Relaxed structures from a DFT study of Pd on Nb's site in LiNbO3 (R3c)

They can include metastable forms and reference structures, such as a clean host or a free molecule. Learned potentials proposed many of the starting structures, and made any amorphous part.

A periodic cell (Li38Nb37O114Pd, charge +2, atomic moments summing to 2.5 μB), relaxed in r2SCAN:
190
Lattice="7.7065 10.3818 4.6279 12.8441 -1.4831 -4.6279 -5.1376 11.8649 -4.6279" pbc="T T T"
O 8.445 8.995 -7.658
O 6.136 10.432 -7.659
O 8.535 11.715 -7.659
Li 10.321 8.823 -7.003
Li 5.048 8.895 -7.002
Li 7.748 13.424 -7.006
Pd 7.705 10.381 -6.449
Nb 10.283 5.92 -6.24
Nb 2.554 10.378 -6.24
Nb 10.279 14.842 -6.241
O 12.148 3.019 -5.354
O 9.289 4.573 -5.353
O 6.835 5.74 -5.352
O 11.954 5.761 -5.351
O 4.531 7.516 -5.379
O 9.61 7.503 -5.393
O 1.58 9.011 -5.351
O 11.774 9.063 -5.379
O -0.891 10.214 -5.354
O 4.261 10.171 -5.394
O 1.884 11.913 -5.353
O 12.16 11.946 -5.352
O 4.121 13.456 -5.352
O 9.245 13.469 -5.394
O 6.812 14.566 -5.378
O 11.942 14.656 -5.354
O 9.581 16.37 -5.351
O 11.858 17.909 -5.354
O 6.893 9.003 -5.347
O 9.307 10.367 -5.349
O 6.918 11.776 -5.35
Li 10.274 2.97 -4.627
Li 2.57 7.399 -4.631
Li 7.78 7.351 -4.615
Li 12.856 7.424 -4.631
Li 5.044 11.832 -4.614
Li 0.002 11.861 -4.628
Li 10.293 11.961 -4.616
Li 7.69 16.32 -4.63
Li 12.838 16.311 -4.627
Nb 10.273 -0.003 -3.927
Nb 7.705 4.434 -3.915
Nb 12.829 4.453 -3.916
Nb 10.3 8.844 -3.916
Nb 0.009 8.905 -3.916
Nb 5.076 8.901 -3.916
Nb -2.571 13.347 -3.928
Nb 2.555 13.353 -3.915
Nb 7.738 13.397 -3.916
Nb 12.854 13.353 -3.915
Nb 10.274 17.782 -3.916
Nb 15.413 17.797 -3.927
O 13.847 3.101 -3.057
O 3.246 6.004 -3.057
O 8.394 5.983 -3.055
O 6.124 7.554 -3.075
O -1.671 8.701 -3.056
O 8.564 8.732 -3.125
O 13.724 8.707 -3.056
O 10.944 10.425 -3.076
O 5.847 10.461 -3.125
O 8.703 11.949 -3.126
O 3.553 11.984 -3.056
O 6.047 13.163 -3.076
O 11.168 13.176 -3.056
O 6.144 16.43 -3.056
O 10.937 19.34 -3.056
O 8.609 -0.187 -3.042
O 5.805 1.537 -3.043
O 10.989 1.485 -3.01
O 3.553 3.089 -3.039
O 8.717 3.062 -3.046
O 11.165 4.244 -3.027
O 6.036 4.262 -3.034
O 13.518 5.989 -3.036
O 0.995 7.541 -3.037
O 11.247 7.51 -3.027
O 3.447 8.749 -3.027
O 16.096 10.43 -3.038
O 0.66 10.452 -3.027
O -1.64 11.984 -3.012
O 13.839 11.995 -3.034
O 0.861 13.164 -3.046
O 16.314 13.158 -3.043
O -1.899 14.881 -3.042
O 3.24 14.885 -3.034
O 8.42 14.883 -3.026
O 13.537 14.916 -3.046
O 0.996 16.448 -3.044
O 11.29 16.446 -3.028
O 16.405 16.448 -3.043
O 3.465 17.623 -3.038
O 8.6 17.611 -3.036
O 13.766 17.672 -3.012
Li 7.69 1.471 -2.306
Li -0.003 5.93 -2.305
Li 5.132 5.935 -2.317
Li 10.267 5.906 -2.281
Li 15.413 5.931 -2.305
Li 2.55 10.399 -2.282
Li 7.705 10.381 -2.342
Li 12.842 10.374 -2.317
Li -0.003 14.849 -2.306
Li 5.142 14.832 -2.317
Li 10.3 14.837 -2.281
Li 15.429 14.822 -2.306
Li 7.705 19.281 -2.306
Nb -0.021 2.961 -1.608
Nb 5.124 2.964 -1.603
Nb 10.243 2.951 -1.605
Nb 2.553 7.396 -1.591
Nb 7.695 7.418 -1.624
Nb 12.865 7.41 -1.591
Nb 17.993 7.398 -1.608
Nb 0.002 11.897 -1.606
Nb 5.146 11.87 -1.623
Nb 10.276 11.852 -1.624
Nb 15.419 11.852 -1.603
Nb 2.573 16.324 -1.603
Nb 7.697 16.333 -1.59
Nb 12.871 16.293 -1.606
Nb 5.143 20.78 -1.608
O 7.021 8.962 -0.756
O 9.276 10.498 -0.756
O 6.819 11.684 -0.756
O 1.875 0.071 -0.738
O 4.126 1.602 -0.704
O 1.646 2.779 -0.707
O 6.8 2.781 -0.726
O 4.446 4.503 -0.728
O 9.6 4.486 -0.717
O 1.568 6.041 -0.726
O 6.705 6.062 -0.748
O 11.848 6.053 -0.729
O 4.242 7.239 -0.735
O 9.372 7.231 -0.744
O 14.532 7.236 -0.726
O 17.318 8.934 -0.706
O 1.886 8.956 -0.729
O 12.158 8.952 -0.735
O 4.143 10.513 -0.744
O 14.425 10.497 -0.728
O 19.549 10.486 -0.738
O 1.652 11.688 -0.717
O 11.946 11.674 -0.749
O 17.098 11.67 -0.704
O 4.465 13.407 -0.748
O 9.601 13.4 -0.745
O 14.74 13.397 -0.725
O 1.575 14.965 -0.725
O 6.716 14.951 -0.735
O 11.863 14.97 -0.717
O 4.245 16.142 -0.728
O 9.381 16.134 -0.729
O 1.892 17.87 -0.704
O 7.014 17.865 -0.725
O 4.151 19.429 -0.707
O 1.692 20.585 -0.739
Li 2.554 4.444 0.013
Li 7.697 4.455 0.012
Li 5.139 8.905 0
Li 10.267 8.897 0
Li 15.421 8.889 0.013
Li 7.71 13.341 0
Li 12.841 13.337 0.012
Li 2.577 13.35 0.012
Li 5.138 17.809 0.014
Nb 5.134 5.935 0.703
Nb 10.281 5.941 0.713
Nb 2.572 10.367 0.713
Nb 7.704 10.38 0.697
Nb 12.839 10.377 0.703
Nb 5.141 14.828 0.704
Nb 10.26 14.831 0.713
O 3.46 5.753 1.59
O 5.825 7.472 1.578
O 10.959 7.475 1.589
O 3.562 9.015 1.589
O 8.704 9.023 1.573
O 13.835 9.019 1.59
O 6.029 10.194 1.573
O 11.163 10.207 1.578
O 8.381 11.924 1.573
O 6.126 13.462 1.578
O 8.594 14.652 1.589
O 5.82 16.37 1.591
Li 7.714 7.428 2.31
Li 5.144 11.849 2.31
Li 10.258 11.864 2.31
Li 7.706 10.382 4.568

A periodic cell (Li38Nb37O114Pd, charge -4, atomic moments summing to 1 μB), relaxed in r2SCAN:
190
Lattice="7.7065 10.3818 4.6279 12.8441 -1.4831 -4.6279 -5.1376 11.8649 -4.6279" pbc="T T T"
Li 7.73 10.377 -9.108
O 8.484 8.874 -7.81
O 8.629 11.82 -7.823
O 6.06 10.495 -7.72
Li 5.247 8.911 -6.913
Li 10.201 8.981 -6.921
Li 7.675 13.242 -6.92
Nb 10.262 5.933 -6.261
Nb 2.58 10.38 -6.259
Pd 7.713 10.372 -6.327
Nb 10.275 14.817 -6.259
O 12.159 3.008 -5.386
O 9.267 4.558 -5.382
O 6.781 5.74 -5.382
O 11.936 5.74 -5.384
O 1.569 9.033 -5.383
O -0.904 10.207 -5.386
O 1.887 11.935 -5.387
O 12.175 11.901 -5.385
O 4.156 13.496 -5.386
O 11.963 14.647 -5.382
O 9.609 16.372 -5.385
O 11.861 17.923 -5.384
O 4.351 7.416 -5.34
O 9.591 7.436 -5.344
O 6.568 8.796 -5.305
O 11.917 8.974 -5.345
O 4.213 10.209 -5.34
O 9.543 10.174 -5.303
O 6.925 12.144 -5.312
O 9.308 13.488 -5.342
O 6.816 14.766 -5.343
Li 7.702 7.396 -4.65
Li 5.136 11.862 -4.661
Li 10.264 11.858 -4.661
Li 10.286 2.972 -4.619
Li 2.551 7.446 -4.597
Li 12.809 7.395 -4.601
Li 0.001 11.847 -4.623
Li 7.742 16.309 -4.599
Li 12.83 16.317 -4.619
Nb 12.898 4.449 -3.971
Nb 7.701 4.45 -3.951
Nb -0.03 8.846 -3.967
Nb 5.256 8.878 -3.999
Nb 10.21 9.004 -3.995
Nb 7.635 13.247 -3.996
Nb 2.577 13.346 -3.954
Nb 10.244 17.839 -3.967
Nb 10.283 -0.01 -3.922
Nb 12.837 13.335 -3.95
Nb -2.556 13.369 -3.944
Nb 15.422 17.781 -3.939
O 8.575 -0.162 -3.066
O 5.845 1.544 -3.068
O 10.958 1.563 -3.058
O 3.571 3.069 -3.077
O 8.685 3.096 -3.071
O 13.848 3.072 -3.066
O 6.017 4.276 -3.075
O 11.181 4.271 -3.09
O 8.381 5.988 -3.066
O 13.553 5.978 -3.064
O 0.958 7.51 -3.063
O 11.327 7.528 -3.063
O -1.701 8.713 -3.068
O 3.401 8.659 -3.058
O 0.673 10.419 -3.089
O 16.105 10.449 -3.067
O 3.564 11.99 -3.069
O 13.836 11.972 -3.072
O 0.909 13.173 -3.075
O 11.167 13.165 -3.063
O 16.289 13.183 -3.059
O -1.839 14.919 -3.072
O 3.26 14.894 -3.076
O 13.518 14.868 -3.071
O 8.366 14.963 -3.063
O 0.981 16.409 -3.063
O 11.252 16.447 -3.089
O 16.402 16.383 -3.071
O 3.443 17.616 -3.074
O 8.592 17.657 -3.064
O 10.969 19.355 -3.068
O 3.25 5.936 -3.02
O 8.576 8.707 -3.037
O 13.77 8.745 -3.027
O 11.003 10.425 -2.979
O 5.822 10.462 -3.041
O -1.562 11.974 -3.044
O 8.716 11.967 -3.044
O 6.019 13.225 -2.957
O 6.085 16.457 -3.026
O 13.715 17.606 -3.05
O 6.085 7.494 -2.948
Li 10.283 5.955 -2.37
Li 2.578 10.361 -2.367
Li 10.248 14.829 -2.366
Li 7.727 1.493 -2.323
Li 0.018 5.918 -2.311
Li 5.126 5.914 -2.29
Li 15.406 5.954 -2.31
Li 7.702 10.38 -2.345
Li 12.854 10.384 -2.298
Li 0.006 14.809 -2.32
Li 5.125 14.841 -2.292
Li 15.388 14.832 -2.319
Li 7.688 19.268 -2.308
Nb 12.764 7.421 -1.669
Nb 2.612 7.484 -1.666
Nb 7.739 16.238 -1.669
Nb 0.02 2.959 -1.621
Nb 5.147 2.966 -1.636
Nb 10.322 2.991 -1.635
Nb 7.686 7.417 -1.623
Nb 17.98 7.427 -1.621
Nb -0.016 11.817 -1.645
Nb 10.265 11.85 -1.629
Nb 5.155 11.862 -1.634
Nb 15.414 11.866 -1.628
Nb 2.563 16.304 -1.633
Nb 12.805 16.344 -1.64
Nb 5.123 20.748 -1.621
O 1.9 0.057 -0.764
O 4.179 1.589 -0.784
O 1.722 2.82 -0.805
O 6.826 2.805 -0.759
O 4.46 4.51 -0.755
O 9.576 4.53 -0.77
O 1.553 6.061 -0.772
O 9.379 7.247 -0.751
O 14.514 7.218 -0.773
O 17.28 8.972 -0.767
O 4.152 10.495 -0.751
O 14.415 10.501 -0.752
O 19.56 10.506 -0.751
O 1.694 11.677 -0.77
O 17.084 11.71 -0.766
O 9.574 13.394 -0.752
O 14.707 13.401 -0.754
O 1.584 14.932 -0.756
O 11.826 14.932 -0.773
O 4.243 16.123 -0.755
O 1.858 17.833 -0.78
O 7.04 17.863 -0.773
O 4.146 19.346 -0.803
O 1.671 20.578 -0.755
O 6.733 6.03 -0.717
O 11.857 6.038 -0.73
O 4.244 7.23 -0.723
O 1.86 8.952 -0.718
O 7.014 8.954 -0.721
O 12.161 8.959 -0.727
O 9.284 10.491 -0.727
O 6.82 11.687 -0.725
O 11.951 11.705 -0.729
O 4.432 13.39 -0.721
O 6.708 14.951 -0.726
O 9.386 16.15 -0.723
Li 7.718 4.446 -0.01
Li 2.579 4.481 -0.036
Li 5.127 8.9 -0.001
Li 10.275 8.89 -0.002
Li 15.39 8.896 -0.029
Li 2.56 13.332 -0.016
Li 7.709 13.351 0.001
Li 12.833 13.358 -0.021
Li 5.155 17.766 -0.036
Nb 5.142 5.93 0.698
Nb 10.264 5.932 0.677
Nb 2.567 10.391 0.676
Nb 7.705 10.379 0.696
Nb 12.838 10.387 0.693
Nb 5.13 14.814 0.695
Nb 10.283 14.822 0.677
O 10.952 7.487 1.542
O 8.587 14.633 1.541
O 3.466 5.777 1.567
O 5.834 7.474 1.565
O 3.576 9.023 1.551
O 8.687 9.009 1.569
O 13.819 9.017 1.566
O 6.028 10.217 1.572
O 11.161 10.21 1.562
O 8.403 11.912 1.571
O 6.125 13.451 1.567
O 5.83 16.35 1.565
Li 7.705 7.399 2.319
Li 5.131 11.872 2.328
Li 10.29 11.864 2.316

A periodic cell (Li38Nb37O114Pd, charge +5, atomic moments summing to 1.7 μB), relaxed in r2SCAN with forces of up to 0.12 eV/Å left:
190
Lattice="7.7065 10.3818 4.6279 12.8441 -1.4831 -4.6279 -5.1376 11.8649 -4.6279" pbc="T T T"
O 8.603 9.038 -8.039
O 6.087 10.304 -7.953
O 8.493 11.733 -7.695
O 6.476 7.689 -7.096
Li 10.364 8.828 -7.049
Li 4.903 9.082 -6.964
Li 7.727 13.421 -6.993
Pd 7.667 10.187 -6.847
Nb 10.245 5.972 -6.227
Nb 2.536 10.403 -6.227
Nb 10.24 14.828 -6.224
O 6.83 8.526 -6.099
O 9.552 7.608 -5.421
O 11.687 9.114 -5.354
O -0.875 10.233 -5.355
O 4.32 10.167 -5.42
O 6.813 14.488 -5.352
O 12.11 3.038 -5.328
O 9.255 4.622 -5.347
O 6.798 5.732 -5.291
O 11.897 5.787 -5.319
O 4.46 7.493 -5.343
O 1.602 9.035 -5.314
O 1.869 11.92 -5.322
O 12.15 11.968 -5.286
O 4.102 13.442 -5.326
O 9.228 13.434 -5.337
O 11.919 14.63 -5.347
O 9.581 16.35 -5.305
O 11.867 17.897 -5.33
O 8.761 10.648 -5.165
O 7.583 11.249 -5.089
Li 12.761 16.245 -4.739
Li 10.246 3.038 -4.639
Li 2.528 7.374 -4.64
Li 12.871 7.417 -4.628
Li -0.005 11.878 -4.585
Li 7.679 16.341 -4.626
Li 7.776 7.283 -4.499
Li 4.929 11.839 -4.477
Li 10.363 12.031 -4.436
Nb 10.229 0.05 -3.993
Nb 7.699 4.418 -3.882
Nb 12.802 4.451 -3.892
Nb 0.018 8.924 -3.89
Nb 4.968 8.877 -3.876
Nb -2.58 13.357 -3.943
Nb 2.518 13.364 -3.896
Nb 12.861 13.411 -3.881
Nb 10.276 17.795 -3.906
Nb 10.32 8.796 -3.843
Nb 7.783 13.468 -3.826
O 6.131 7.58 -3.116
O -1.678 8.702 -3.06
O 8.553 8.735 -3.126
O 5.812 10.435 -3.143
O 10.887 10.452 -3.085
O 6.052 13.112 -3.114
O 8.609 -0.194 -3.038
O 10.992 1.411 -2.954
O 5.809 1.541 -3.03
O 8.725 3.047 -3.032
O 3.541 3.102 -2.996
O 13.822 3.106 -3.015
O 11.149 4.214 -2.998
O 6.03 4.258 -2.999
O 3.23 6.026 -3.039
O 8.39 5.977 -3.037
O 13.498 5.992 -3.024
O 0.975 7.545 -3.013
O 11.222 7.472 -2.97
O 13.695 8.701 -3.047
O 3.389 8.784 -2.972
O 16.075 10.443 -3.043
O 0.629 10.473 -2.993
O -1.662 12.012 -2.988
O 3.529 11.995 -3.036
O 13.829 12.026 -3.012
O 8.727 12.063 -2.961
O 0.837 13.187 -3.009
O 11.2 13.22 -2.993
O 16.293 13.174 -3.036
O -1.937 14.878 -3.028
O 3.236 14.891 -3.008
O 8.461 14.944 -2.983
O 13.539 15.019 -3.037
O 6.166 16.436 -3.034
O 0.988 16.459 -3.031
O 11.399 16.523 -3.005
O 16.355 16.488 -3.035
O 3.464 17.628 -3.027
O 8.628 17.616 -3.002
O 10.905 19.362 -3.046
Li 12.805 10.388 -2.355
Li 7.695 1.487 -2.281
Li 15.39 5.914 -2.326
Li -0.062 5.96 -2.281
Li 5.123 5.952 -2.306
Li 7.687 10.389 -2.306
Li 5.153 14.817 -2.321
Li -0.038 14.877 -2.287
Li 15.426 14.874 -2.296
Li 7.72 19.273 -2.295
Li 10.245 5.866 -2.229
Li 2.504 10.435 -2.225
Li 10.306 14.861 -2.219
Nb 10.244 2.925 -1.574
Nb -0.039 2.993 -1.594
Nb 5.112 2.974 -1.579
Nb 2.513 7.378 -1.556
Nb 7.686 7.424 -1.614
Nb 12.882 7.4 -1.563
Nb 17.942 7.396 -1.628
Nb -0.037 11.931 -1.571
Nb 5.132 11.862 -1.611
Nb 10.268 11.868 -1.554
Nb 15.409 11.891 -1.636
Nb 2.577 16.291 -1.627
Nb 7.704 16.354 -1.558
Nb 12.811 16.23 -1.5
O 1.899 0.082 -0.8
O 19.52 10.504 -0.781
O 6.809 11.675 -0.751
O 4.472 13.418 -0.751
O 4.312 19.314 -0.807
O 1.679 20.501 -0.795
O 4.122 1.6 -0.686
O 1.63 2.797 -0.703
O 6.796 2.784 -0.702
O 4.424 4.499 -0.704
O 9.617 4.464 -0.684
O 1.53 6.03 -0.693
O 11.852 6.041 -0.714
O 6.682 6.074 -0.748
O 4.216 7.228 -0.734
O 9.357 7.213 -0.729
O 14.55 7.226 -0.708
O 12.169 8.949 -0.728
O 17.274 8.935 -0.75
O 1.863 8.955 -0.706
O 7.024 8.966 -0.742
O 4.122 10.52 -0.729
O 9.297 10.495 -0.711
O 14.448 10.49 -0.723
O 1.616 11.686 -0.694
O 11.983 11.678 -0.743
O 17.094 11.701 -0.713
O 9.607 13.413 -0.668
O 14.737 13.396 -0.704
O 1.569 14.985 -0.702
O 6.712 14.976 -0.712
O 9.401 16.119 -0.713
O 4.231 16.16 -0.721
O 1.826 17.859 -0.675
O 7.055 17.9 -0.717
O 11.856 14.914 -0.65
Li 10.268 8.881 -0.058
Li 2.526 4.44 0.039
Li 7.684 4.479 -0.007
Li 5.128 8.892 -0.009
Li 15.437 8.874 0.017
Li 2.571 13.341 -0.002
Li 7.679 13.339 0.014
Li 5.285 17.722 0.033
Li 12.837 13.315 0.071
Nb 2.855 19.23 0.329
Nb 12.933 10.401 0.647
Nb 5.097 5.923 0.704
Nb 10.288 5.939 0.73
Nb 2.548 10.371 0.725
Nb 7.698 10.397 0.707
Nb 5.128 14.839 0.708
Nb 10.215 14.838 0.779
O 5.778 7.483 1.541
O 11.184 10.244 1.542
O 3.438 5.737 1.622
O 10.991 7.489 1.554
O 3.537 9.006 1.594
O 8.71 9.03 1.585
O 13.842 9.032 1.616
O 6.034 10.191 1.59
O 8.36 11.948 1.579
O 6.109 13.486 1.58
O 8.549 14.694 1.624
O 5.764 16.408 1.602
Li 7.66 7.455 2.011
Li 5.142 11.849 2.26
Li 10.237 11.917 2.29
Nb 10.411 9.042 2.88
Li 7.667 10.357 4.3

A periodic cell (Li38Nb37O114Pd, charge +4, atomic moments summing to 0.9 μB), relaxed in r2SCAN with forces of up to 0.11 eV/Å left:
190
Lattice="7.7065 10.3818 4.6279 12.8441 -1.4831 -4.6279 -5.1376 11.8649 -4.6279" pbc="T T T"
O 8.581 9.037 -8.008
O 6.083 10.347 -7.937
O 8.508 11.727 -7.676
Li 10.364 8.83 -7.06
Li 4.976 9.027 -6.984
Li 7.726 13.418 -7.008
Pd 7.638 10.172 -6.8
Nb 10.273 5.96 -6.223
Nb 2.549 10.408 -6.237
Nb 10.243 14.836 -6.235
O 6.796 8.517 -6.067
O 9.593 7.593 -5.413
O 11.708 9.116 -5.355
O 4.311 10.183 -5.426
O 6.818 14.497 -5.365
O 11.923 14.633 -5.362
O 11.846 17.908 -5.361
O 12.134 3.046 -5.34
O 9.286 4.612 -5.343
O 6.823 5.725 -5.322
O 11.932 5.787 -5.324
O 4.426 7.481 -5.333
O 1.598 9.042 -5.33
O -0.888 10.237 -5.349
O 1.875 11.928 -5.333
O 12.151 11.972 -5.3
O 4.115 13.449 -5.331
O 9.237 13.441 -5.344
O 9.583 16.358 -5.319
O 8.75 10.627 -5.159
O 7.572 11.248 -5.061
Li 12.738 16.26 -4.754
Li 12.862 7.458 -4.654
Li 10.26 3.02 -4.638
Li 7.762 7.339 -4.616
Li 2.518 7.38 -4.619
Li -0.015 11.891 -4.603
Li 7.686 16.358 -4.626
Li 4.942 11.844 -4.491
Li 10.356 12.024 -4.457
Nb 15.605 17.727 -4.171
Nb 10.232 0.045 -3.991
Nb 7.704 4.438 -3.892
Nb 12.818 4.465 -3.898
Nb 10.323 8.799 -3.852
Nb 0.027 8.933 -3.898
Nb 4.99 8.88 -3.915
Nb -2.607 13.361 -3.924
Nb 2.521 13.371 -3.908
Nb 12.867 13.414 -3.89
Nb 10.285 17.809 -3.915
Nb 7.79 13.473 -3.841
O 5.817 10.44 -3.155
O 6.143 7.586 -3.131
O -1.661 8.7 -3.057
O 8.564 8.746 -3.126
O 13.695 8.711 -3.057
O 16.077 10.448 -3.051
O 10.894 10.456 -3.092
O 6.057 13.118 -3.126
O 13.551 15.012 -3.054
O 10.919 19.37 -3.055
O 8.6 -0.173 -3.048
O 10.987 1.441 -2.978
O 5.812 1.547 -3.034
O 3.557 3.104 -3.016
O 8.73 3.061 -3.037
O 13.833 3.104 -3.029
O 11.167 4.233 -3
O 6.041 4.269 -3.012
O 3.239 6.027 -3.037
O 8.402 5.991 -3.049
O 13.517 5.996 -3.02
O 11.233 7.476 -2.978
O 0.994 7.553 -3.026
O 3.417 8.785 -2.992
O 0.642 10.476 -3.001
O -1.648 12.016 -2.998
O 3.532 12.004 -3.045
O 13.835 12.027 -3.027
O 8.735 12.074 -2.961
O 0.845 13.197 -3.021
O 11.207 13.222 -3.002
O 16.304 13.178 -3.048
O -1.928 14.887 -3.035
O 3.239 14.899 -3.013
O 8.463 14.951 -2.992
O 6.16 16.444 -3.041
O 0.992 16.468 -3.039
O 11.404 16.523 -3.04
O 16.409 16.45 -3.043
O 3.457 17.642 -3.024
O 8.626 17.621 -3.019
O 14.078 18.058 -2.571
Li 12.814 10.399 -2.351
Li 7.694 1.495 -2.297
Li 15.41 5.924 -2.319
Li -0.031 5.956 -2.288
Li 5.135 5.955 -2.318
Li 7.688 10.399 -2.325
Li 5.157 14.821 -2.325
Li -0.036 14.89 -2.299
Li 15.43 14.86 -2.289
Li 7.72 19.282 -2.314
Li 10.252 5.878 -2.233
Li 2.522 10.427 -2.239
Li 10.319 14.871 -2.233
Nb 10.246 2.932 -1.589
Nb -0.029 2.995 -1.606
Nb 5.112 2.971 -1.585
Nb 2.529 7.391 -1.565
Nb 7.689 7.431 -1.633
Nb 12.887 7.412 -1.57
Nb 17.952 7.413 -1.633
Nb -0.031 11.938 -1.582
Nb 5.138 11.866 -1.624
Nb 10.277 11.871 -1.565
Nb 15.408 11.885 -1.629
Nb 2.581 16.3 -1.627
Nb 7.705 16.366 -1.565
Nb 12.841 16.28 -1.538
O 1.894 0.091 -0.788
O 6.686 6.082 -0.762
O 7.03 8.973 -0.754
O 17.27 8.955 -0.764
O 19.528 10.514 -0.785
O 6.815 11.68 -0.764
O 4.478 13.422 -0.762
O 1.657 20.514 -0.787
O 4.124 1.612 -0.696
O 1.642 2.799 -0.713
O 6.804 2.793 -0.712
O 4.432 4.511 -0.716
O 9.62 4.473 -0.693
O 1.552 6.042 -0.697
O 11.857 6.061 -0.712
O 4.226 7.246 -0.737
O 9.359 7.222 -0.735
O 14.55 7.243 -0.71
O 1.867 8.97 -0.726
O 12.169 8.957 -0.735
O 4.125 10.526 -0.742
O 9.303 10.5 -0.712
O 14.439 10.502 -0.725
O 1.624 11.7 -0.705
O 11.984 11.686 -0.743
O 17.099 11.708 -0.73
O 9.622 13.423 -0.685
O 14.744 13.404 -0.714
O 1.575 14.984 -0.717
O 6.716 14.979 -0.731
O 11.875 14.957 -0.677
O 9.399 16.137 -0.718
O 4.235 16.171 -0.722
O 1.816 17.857 -0.663
O 7.041 17.905 -0.723
O 4.23 19.372 -0.747
Li 2.54 4.441 0.029
Li 7.688 4.483 -0.014
Li 5.137 8.904 -0.013
Li 10.273 8.884 -0.043
Li 15.434 8.893 0.013
Li 2.578 13.348 0.002
Li 7.692 13.346 0.001
Li 12.847 13.337 0.049
Li 5.24 17.762 0.031
Nb 5.108 5.937 0.696
Nb 10.281 5.944 0.722
Nb 2.548 10.377 0.715
Nb 7.7 10.399 0.702
Nb 12.901 10.403 0.666
Nb 5.138 14.847 0.705
Nb 10.241 14.844 0.755
O 5.789 7.49 1.541
O 3.448 5.746 1.612
O 10.972 7.488 1.573
O 3.534 9.014 1.576
O 8.696 9.037 1.592
O 13.842 9.035 1.606
O 6.026 10.204 1.574
O 11.18 10.223 1.558
O 8.374 11.95 1.567
O 6.123 13.486 1.565
O 8.573 14.693 1.609
O 5.8 16.396 1.604
Li 7.665 7.461 2.109
Li 5.138 11.86 2.264
Li 10.251 11.909 2.299
Nb 10.366 9.01 2.928
Li 7.66 10.352 4.354
